{"compound": "SrCuIn2Ge", "space_group": "I4mm", "system": "on the lattice of SrAuIn2Ge", "method": "HSE06", "minimum optical phonon frequency ω_min at the Γ point (imaginary modes negative) [cm^-1]": 74.44}
{"compound": "KNa2Au3P2", "space_group": "R-3m", "method": "HLE17", "remark": "doubtful", "direction-averaged hole mass mh (harmonic mean) [m₀]": 0.606}
{"compound": "FePdPt2", "space_group": "P4/mmm, No. 123", "system": "uniaxially strained by +1.5% along [110]", "method": "LDA", "remark": "doubtful", "spin polarisation of the electronic states near the Fermi level [%]": -46.07}
{"compound": "Y3AuNiCuAl3", "space_group": "P-6", "method": "PBEsol", "formation energy per atom [eV/atom]": -0.65}
{"compound": "1T-palladium diselenide", "measured": "PdSe2 (Pbca): volume = 21.20 Å³/atom (diffraction)", "method": "rVV10", "mean atomic volume [Å3/atom]": 21.0}
{"compound": "S", "space_group": "P3221", "system": "+0.75% uniaxial strain along [0001]", "method": "LDA", "remark": "doubtful: it relaxed to a cell whose proportions differ from the given one's by over 8%", "minimum optical phonon frequency ω_min at the Γ point (imaginary modes negative) [cm^-1]": 10.50}
{"compound": "K2CaCdBi2", "space_group": "P-4m2, No. 115", "method": "r²SCAN+rVV10", "remark": "doubtful: it includes the strain energy of another functional's geometry", "formation energy per atom [eV/atom]": -0.68}
{"compound": "Sr4Ti3O10", "space_group": "I4/mmm", "method": "r²SCAN", "remark": "doubtful: two programs disagree under PBEsol", "minimum optical phonon frequency ω_min at the Γ point (imaginary modes negative) [cm^-1]": 37.51}
{"compound": "Lu2BiAsO8", "space_group": "C2", "system": "-2.4% biaxial strain in the (001) plane", "method": "PET-OMat-S (machine-learned potential)", "mean atomic volume [Å3/atom]": 12.0}
{"compound": "BeAgAuGeS4", "space_group": "I-4, No. 82", "method": "PBEsol", "remark": "without LO-TO splitting", "highest optical phonon frequency at Γ [cm^-1]": 554}
{"compound": "Zr3SnO8", "space_group": "Cm", "method": "HSE06", "Sn–neighbour distance averaged over the 6 closest atoms [Å]": 2.082, "Zr–neighbour distance averaged over the 6 closest atoms [Å]": 2.115}
{"compound": "Ba3SrHf2S8", "space_group": "C2, No. 5", "method": "PBEsol", "mean atomic volume [Å3/atom]": 29.0}
{"compound": "BaPdInSn2", "space_group": "I4mm", "method": "r²SCAN", "mean atomic volume [Å3/atom]": 27.3}
{"compound": "TaMnIr2", "space_group": "I-4m2", "method": "r²SCAN", "remark": "not the ground state", "formation energy per atom [eV/atom]": -0.50}
{"compound": "SrMg5P4", "space_group": "P-3m1, No. 164", "method": "SG4", "conduction-band effective mass [m₀]": 0.44}
{"compound": "SrGaB2S3O3", "space_group": "P1, No. 1", "method": "r²SCAN", "avg. NN distance (S) [Å]": 1.878}